{"compound": "ordered Mg2Si0.25Ge0.75", "space_group": "Pm-3m", "system": "Si_Ge^{0}, supercell size: 24 atoms", "method": "HSE", "calculated largest Eg near the Fermi energy [eV]": 0.468, "calculated energy separation between the highest filled and lowest empty states [eV]": 0.468}
{"compound": "ordered Zr0.5Ti0.5N(110) surface", "space_group": "P4/mmm", "system": "6.6 Å slab", "method": "GGA-PBE", "workfunction [eV]": 2.40}
{"compound": "Cl3HRb4", "space_group": "P4/mmm", "method": "PBE0@PBE", "calculated band gap [eV]": 5.01}
{"compound": "C2Hf3N4Ti3", "space_group": "Cm", "system": "Zr_Ti (next to 1 C and 5 N), site fraction 1/9", "method": "GGA-PBEsol", "D(E) averaged from about 0.4 eV below to about 0.4 eV above EF [states/eV per atom]": 0.296}
{"compound": "wurtzite CdS", "space_group": "P63mc", "system": "(11-20) surface, 4.1 Å film", "method": "HSE06@PBE", "calculated band gap [eV]": 3.29, "observed": "bulk CdS (P63mc): band gap 2.58 eV (at 1.3 K)"}
{"compound": "AlAu4(10-11) surface", "space_group": "R-3m", "system": "10.3 Å slab", "method": "EAM (force field)", "surface energy [J m⁻²]": 1.07}
{"compound": "CaF2", "space_group": "Fm-3m", "method": "PBE+D3", "calculated largest Eg near the Fermi energy [eV]": 7.355, "calculated energy separation between the highest filled and lowest empty states [eV]": 7.355, "observed": "band gap 12.11 eV (fluorite, 298 K)"}
{"compound": "Zr10CuAuSn6", "space_group": "P-31m", "method": "PET-OMat-S (machine-learned potential)", "mean atomic volume [A^3/atom]": 21.6}
{"compound": "Al3NbPt2", "space_group": "Pmc21", "method": "MACE-MPA-0 (machine-learned potential)", "remark": "doubtful: it relaxed to a cell whose proportions differ from the given one's by over 8%", "lowest ω_opt(Γ) (< 0 if imaginary) [1/cm]": 52.94}
{"compound": "SSeSn", "space_group": "P3m1", "system": "Mo_Sn (next to 6 S), site fraction 1/8", "method": "rev-vdW-DF2", "substitutional energy [eV]": -0.12}
{"compound": "Hf2ZrSe3Te3", "space_group": "P3m1", "system": "Cl substituting for Te (site 1 of 3), 16.7% Cl", "method": "r²SCAN+D3(BJ)", "lattice parameter along the a axis [Å]": 3.812, "lattice parameter c [Å]": 19.35, "⟨dNN⟩ (dopant site, 3-fold coordination) [Å]": 2.690, "relative variation of the volume per atom [%]": -2.706}
{"compound": "Mo2Nb2S3Se3", "space_group": "Pm", "method": "WC", "calculated band gap [eV]": 0.00}
{"compound": "As2Ba3La(100) surface", "space_group": "Immm", "system": "7.0 Å slab", "method": "GGA-PBEsol", "workfunction [eV]": 2.44}
{"compound": "O3S5Zr4", "space_group": "Pm", "method": "r²SCAN+D3(BJ)-ATM", "E_f [eV atom⁻¹]": -2.39}
{"compound": "alpha-AgGaO2(11-20) surface", "system": "9.0 Å slab", "method": "PET-MAD-S 1.6 (machine-learned potential)", "surface energy [J m⁻²]": 1.07}
{"compound": "FeN2Ta(11-20) surface", "space_group": "P-6m2", "system": "5.9 Å slab", "method": "GGA-PBE", "surface energy [J m⁻²]": 1.39}
{"compound": "Ga2TeSe", "space_group": "P63mc", "system": "neutral Te vacancy, 32-atom cell, from the pure elements", "method": "DFT-LDA", "remark": "doubtful: it includes the strain energy of another functional's geometry", "defect formation energy [eV]": 2.41}
{"compound": "Al2ILa2", "space_group": "P63/mmc", "system": "V_La^{0}, 40-atom supercell, referenced to the pure elements", "method": "PET-MAD-S 1.6 (machine-learned potential)", "defect formation energy [eV]": 2.33}
{"compound": "Ge2SbAuTe5", "space_group": "P3m1", "method": "GGA-PBE", "lowest ω_opt(Γ) (< 0 if imaginary) [1/cm]": -40.35}
{"compound": "AlGa2In5Se5Te3", "space_group": "Pm", "method": "r²SCAN+D3(BJ)", "D_calc [g/cm^3]": 5.214, "mean NN distance [Å]": 2.607, "lattice parameter along the a axis [Å]": 7.005, "lattice parameter b [Å]": 4.033, "lattice parameter c [Å]": 17.11, "angle β between the conventional lattice vectors a and c [deg]": 90.28}
{"compound": "rock-salt SrSe", "space_group": "Fm-3m", "method": "r²SCAN", "orientationally averaged effective hole mass (harmonic average) [m₀]": 0.463}
{"compound": "AlInSe4Tl2(100) surface", "space_group": "I-42m", "system": "8.0 Å slab", "method": "r²SCAN", "mean NN distance [Å]": 2.653, "geometric slab thickness excluding atomic radii [Å]": 6.766, "smallest interatomic separation [Å]": 2.395}
{"compound": "tetragonal rutile O2V(001) surface", "system": "4.3 Å slab", "method": "RPBE", "net spin moment [Bohr magnetons per atom]": 0.11}
{"compound": "AlO4Ta(001) surface", "space_group": "P2/c", "system": "7.3 Å slab", "method": "HSE06@PBE", "calculated band gap [eV]": 4.86}
{"compound": "HgI2-type Cl2Zn", "method": "PET-OMAD-S+D3(BJ) (machine-learned potential)", "mean atomic volume [A^3/atom]": 22.6, "observed": "Cl2Zn (P21/c): volume 25.33 Å³/atom (diffraction)"}
{"compound": "cubic F2Sr", "space_group": "Fm-3m", "method": "GGA-PBEsol", "mean atomic volume [A^3/atom]": 16.0, "observed": "volume 16.26 Å³/atom (diffraction)"}
{"compound": "Li2GeO3", "space_group": "Cmc21", "system": "(110) surface, 14.3 Å film", "method": "HSE06@PBE", "calculated band gap [eV]": 5.22, "observed": "bulk Li2GeO3 (Cmc21): optical gap 6.0 eV"}
{"compound": "Bi2S3Sb2Se3", "space_group": "Cm", "system": "Se_Bi^{0} (next to 3 S and 3 Se), supercell size: 30 atoms", "method": "PBE+D3(BJ)", "calculated energy separation between the highest filled and lowest empty states [eV]": 0.000}
{"compound": "Cl2Hf4P2SSe3", "system": "free-standing 2D crystal", "method": "GGA-PBE", "remark": "doubtful: it includes the strain energy of another functional's geometry", "enthalpy of mixing from the two-dimensional end members Hf2PS2Cl and Hf2PSe2Cl of the same structure type [meV/atom]": 2.456}
{"compound": "Al2Cu(100) surface", "space_group": "C2/m", "system": "13.4 Å slab", "method": "GGA-PBE", "mean NN distance [Å]": 2.633, "geometric slab thickness excluding atomic radii [Å]": 11.43, "smallest interatomic separation [Å]": 2.619}
{"compound": "FeI2", "space_group": "P-3m1", "system": "free-standing 2D crystal, 3L", "method": "rVV10", "D(E) averaged from about 0.2 eV below to about 0.2 eV above EF [states/eV per atom]": 1.139, "DOS spin polarization near EF [%]": -97.47, "maximum site-projected spin moment [μB]": 3.383}
{"compound": "Bi2Te3", "space_group": "R-3m", "system": "free-standing 2D crystal, 1-layer", "method": "r²SCAN+D3(BJ)", "CBM depth below vacuum [eV]": 4.23, "observed": "Bi2Te3 (R-3m): electron affinity 5.2 eV"}